DFT results

We ran DFT-HSE06 on a (0001) film of Sb (about 15 Å thick, with Ge for the outermost Sb) and found that its theoretical band gap is 0.0 eV. When Al2PAs(11-20) (space group R3m, rhombohedral) (thickness t = 7.9 Å) is calculated with HSE06@PBE, the theoretical band gap is 2.0 eV. We ran DFT-PBEsol on Au5Mn2(1 0 0) (space group C2/m, monoclinic) (thickness t = 9.0 Å) and found that its theoretical band gap is 0.0 eV. We ran PW91 on the (11-20) surface of δ-WN (space group P-6m2) (10.0 Å film) and found that its theoretical band gap is 0.0 eV. We ran PBE0@PBE on ZnSnSi2O6(0 0 1) (space group C2/c, monoclinic) (thickness t = 7.7 Å) and found that its theoretical band gap is 5.0 eV. When VTiSi2 (space group Cmmm, orthorhombic) is calculated with DFT-PBEsol, the theoretical band gap is 0.0 eV. When a 2D sheet of WNbS2Se2 (space group Pm, monoclinic) (2 layers thick) is calculated with PBE+D3(BJ), the theoretical band gap is 0.0 eV. When a (001) slab of germanium dioxide (thickness ≈ 9 Å, Se substituted for the outermost O) is calculated with DFT-HSE06, the theoretical band gap is 2.3 eV. When the (0001) surface of corundum-type In2O3 (space group R-3c) (9.8 Å film) is calculated with DFT-r2SCAN, the theoretical band gap is 1.8 eV. When bulk In2O3 (corundum type, R-3c) is measured, the band gap is 3.0 eV (approximate). When a 2D sheet of Mo2SeS3 (space group Cm, monoclinic) (2 layers thick) is calculated with LDA (VWN), the theoretical band gap is 1.0 eV. When Mo2SeS3 (alloy, P63/mmc) is measured, the optical gap is 1.79 eV (1 layer, photoluminescence). When Cd2TeSe (space group P-4m2, tetragonal) is calculated with HSEsol, the theoretical band gap is 1.1 eV. We ran r2SCAN+rVV10 on zirconium disilicide(0 0 1) (space group Cmcm, orthorhombic) (thickness t = 5.5 Å) and found that its theoretical band gap is 0.0 eV. As measured, bulk ZrSi2 (Cmcm) has a band gap of 0 eV (metallic, no gap).